ZnC4O4N6H10Cl2 (P21/c): theory against experiment

Volume. Calculations give 10.43 Å³/atom with DFT (r2SCAN), 11.83 Å³/atom with MACE-MPA-0 (machine-learned potential), 9.93 Å³/atom with r2SCAN+rVV10, 10.19 Å³/atom with HSE06+D3, 10.53 Å³/atom with DFT (PBEsol) and 11.13 Å³/atom with BEEF-vdW. In the lab it is 10.23 Å³/atom (diffraction).